| Crystal | Symmetry | System | lab value | Method | E_f [eV per atom] |
|---|---|---|---|---|---|
| CoTi2O4 | Fd-3m, cubic | - | - | r²SCAN | -2.66 |
| PtSi | P63/mmc | - | PtSi (Pnma): formation enthalpy -120 kJ/mol (298.15 K) | revTPSS | -0.56 |
| Co5Rh | Pmm2 | - | - | MACE-MPA-0 (machine-learned potential) | 0.03 |
| Li2AuBi | Fm-3m, cubic | - | - | RPBE | -0.43 |
| TiVGe2Si2 | F222, orthorhombic | - | - | PBEsol | -0.47 |
| LiCuBi | F-43m | - | - | PBEsol | -0.02 |
| ZrTiWSi6 | P2, monoclinic | - | - | LAK | -0.31 |
| Cd3S2Se | P-3m1, trigonal | - | - | MACE-MPA-0 (machine-learned potential) | -0.50 |
| HfV2TiSi4 | R3m, rhombohedral | - | - | MACE-MPA-0 (machine-learned potential) | -0.36 |
| Pt4GeSi3 | P21/m | - | - | SevenNet-0 (machine-learned potential) | -0.64 |
| Zr3HfO8 | R-3m, rhombohedral | - | - | PBEsol | -3.55 |
| Co3Fe | C2/m, monoclinic | - | - | PET-OMat-S (machine-learned potential) | 0.02 |
| BAlPSb | Pmm2, orthorhombic | - | - | PBE+D3 | 0.08 |
| GaAlSb2 | P-4m2, tetragonal | - | - | PBE | -0.18 |
| TiMoCo4 | F-43m, cubic | - | - | PBEsol | -0.14 |
| WSeTe | P-3m1, trigonal | P-3m1 order with 25% unlike pairs | - | PET-OMat-S+D3(BJ) (machine-learned potential) | -0.29 |